Computed values

HSE gives Sc₄ZrO₄ (space group I4/m) a calculated Eg of 0.00 eV.

HSE06+D3(BJ) gives 3R-tungsten diselenide (under biaxial strain of -0.5% in the (0001) plane) a cell volume per atom of 18.8 Å³ per atom. Measurements on unstrained WSe2 (P63/mmc) find a volume of 20.26 Å³/atom (diffraction).

r²SCAN predicts that Nb3IrPt2 (space group P4/mmm) has a lowest zone-center optical phonon frequency (negative if imaginary) of 72.43 cm^-1.

r²SCAN gives stannite Cu₂ZnSiTe₄ (space group I4̄2m) (+1.5% uniaxial strain parallel to [110]) a cell volume per atom of 26.8 Å³ per atom.

r²SCAN gives WAu₄ (space group R3̄m) an enthalpy of formation of 0.20 eV/atom.

SevenNet-0 (machine-learned potential) predicts that Zr₅TiO₃ (space group P31m) has a GH of 38.86 GPa, a Hill-averaged Young's modulus of 109.5 GPa, a maximum zone-centre phonon frequency ω_max of the modelled cell of 432.7 cm^-1, a mixing energy relative to Ti₂O and Zr₂O in the P3̄m1 structure of -37.03 meV atom⁻¹, a ν (Hill average) of 0.409 and a longitudinal acoustic velocity (polycrystalline average) of 6.094 km/s.

r²SCAN gives PdAuIn₂ (space group P4/mmm) (pressurized to 5 GPa) (remark: doubtful) a length of lattice vector c of 6.594 Å.

GFN1-xTB (tight binding) predicts that Pb₃CdSe₃Te (space group R3m) has a GH of 24.69 GPa, a Hill-averaged Young's modulus of 66.60 GPa, an elastic stiffness c11 of 104.4 GPa, an elastic stiffness c12 of 52.67 GPa, an elastic stiffness c13 of 62.19 GPa and an elastic stiffness c33 of 97.01 GPa.

HSE predicts that ordered Mo₀.₂₅W₀.₇₅Se₃ (space group R3̄) has a mixing energy relative to WSe₃ and MoSe₃ in the Im3̄ structure of 1.251 meV atom⁻¹.

GGA-PBEsol gives Hf4IrAg (space group P4/mmm) a near-Fermi-level density of states (DOS, window half-width ≈ 0.4 eV) of 0.588 states/eV per atom and a maximum zone-centre phonon frequency ω_max of the modelled cell of 176.8 cm^-1.

sX-LDA gives Cs₂NiF₅ (space group P4/mmm) (-1.2% uniaxial strain parallel to [001]) a total magnetic moment per atom of 0.00 μB per atom.

SCAN predicts that NaLiTeO₄ (space group I4̄) has a calculated Eg of 3.51 eV.